## AlPtTa6 in P-4m2
PET-OMat-S (machine-learned potential) results
average volume per atom: 17.5 Å^3/atom

## ZrSe2, sheet
GFN1-xTB (tight binding) results
lowest zone-center optical phonon frequency (negative if imaginary): 113.8 cm-1

## GeO4Si in C2221, +2% (001) biaxial strain
MACE-MPA-0 (machine-learned potential) results
average volume per atom: 16.3 Å^3/atom

## Se4SnZr, isolated sheet
DFT (PBE) results
vacuum work function: 5.88 eV

## AgInBi in Imm2, -1% uniaxial strain along [010]
DFT (PBEsol) results
computed energy band gap: 0.00 eV

## AlGaO3 in R3, +2.25% equibiaxial strain in (0001), other strain components zero
HSE06@PBE results
computed energy band gap: 4.78 eV
measured: AlGaO3 (alloy, R-3c): band gap 6.45 eV (film, XPS energy-loss onset)

## CHf2N3SiTi3 in Imm2
DFT (PBEsol) results
maximum first-shell bond length around carbon: 2.262 Å

## As2CCa3V in P-6m2
PW91 results
net magnetization: 0.32 μB/atom

## Bi7GeZr4 in Pm
DFT (r2SCAN) results
D_calc: 10.18 g/cm^3
average nearest-neighbor distance ⟨dNN⟩: 3.025 Å
lattice parameter a: 7.615 Å
cell parameter along the b axis: 4.105 Å
unit cell dimension c: 9.922 Å
conventional unit cell angle β: 90.75 °

## BaO6PbZr2 in Pmm2, -1.5% (010) biaxial strain
DFT (PBE) results
maximum first-shell bond length around barium: 3.146 Å
ε⊥ (normal to the (010) plane): 0.972 %

## cubic O3SrV in Pm-3m
DFT (PBE) results
electronic density of states near the Fermi level (within about 0.2 eV): 0.339 states/eV per atom
DOS spin polarization near EF: 15.06 %
maximum local spin moment: 0.260 μB

## L12 GeNi3
MS2 results
computed energy band gap: 0.00 eV

## CaO6Ru2Sr in Imm2
DFT (PBEsol) results
computed energy band gap: 0.00 eV

## AgCo10Ni in P3m1
PET-OMat-S (machine-learned potential) results
bulk elastic modulus: 172 GPa

## trigermanium tetranitride (Ge3N4) in I-43d
DFT-LDA results
computed direct band gap: 1.940 eV

## Fe3Ni2 in Immm
MEAM (force field) results
average volume per atom: 11.6 Å^3/atom

## GeSnTe2 in P4/mmm, +3% (001) biaxial strain
DFT (r2SCAN) results
total energy per atom referenced to zero strain: 20.56 meV atom⁻¹
average of the two in-plane principal stresses (tension taken as positive): 3.507 GPa

## CrCuHfSe4 in P2/m
PET-OMat-S (machine-learned potential) results
formation enthalpy: -0.75 eV/atom

## Pb2SSeTe2Zn2 in P3m1
optB88-vdW+U results
effective mass of electrons: 0.32 m₀

## cinnabar (mercury(II) sulfide) in P3221, -2% (0001) biaxial strain
hybrid DFT (HSE06) results
computed energy band gap: 1.84 eV
measured: unstrained HgS (P3121): band gap 2.0 eV (red form)

## As2HfMg in I-42d
GLLB-SC results
computed direct band gap: 2.711 eV

## SeTe3Zr2 in P3m1
DFT (PBE) results
remark: doubtful: it includes the strain energy of another functional's geometry
formation enthalpy: -1.00 eV/atom

## MoPtSe4 in C2/m
r2SCAN+rVV10 results
electronic density of states near the Fermi level (within about 0.2 eV): 0.511 states/eV per atom

## GeSi3Ta2Zr2 in Pm
revPBE results
remark: doubtful: it includes the strain energy of another functional's geometry
formation enthalpy: -0.36 eV/atom

## 14H-carborundum
Vashishta (force field) results
average volume per atom: 10.3 Å^3/atom
measured: volume 10.35 Å³/atom (diffraction)

## HfNbO6Pb2 in P4/mmm, P4/mmm-ordered, unlike-pair fraction 33%
DFT (PBEsol) results
electronic density of states near the Fermi level (within about 0.4 eV): 0.337 states/eV per atom
ΔE vs. Fm-3m order: -0.857 meV atom⁻¹

## AuMn in Pm-3m
PW91 results
remark: not the ground state
net magnetization: 2.03 μB/atom

## caesium (Cs) in Fm-3m
DFT (r2SCAN) results
remark: doubtful
average volume per atom: 122.8 Å^3/atom
measured: Cs (Im-3m): volume 110.45 Å³/atom (5 K, diffraction)

## SbScSe3 in Immm
MACE-MPA-0 (machine-learned potential) results
remark: doubtful: it relaxed to a cell whose proportions differ from the given one's by over 8%
lowest zone-center optical phonon frequency (negative if imaginary): -92.43 cm-1

## AlAs2Ga2Sb in I-4m2, +1% (001) biaxial strain
hybrid DFT (HSE06) results
computed direct band gap: 0.904 eV

## N2NbTi in P4/mmm, -2% axial strain in the [100] direction
rVV10 results
remark: doubtful
total energy per atom referenced to zero strain: 3.808 meV atom⁻¹

## Pb in Im-3m
DFT (PBE) results
remark: doubtful: the cell is unstable against strain in DFT
C11: 25.70 GPa
C12: 47.10 GPa
C44: 17.59 GPa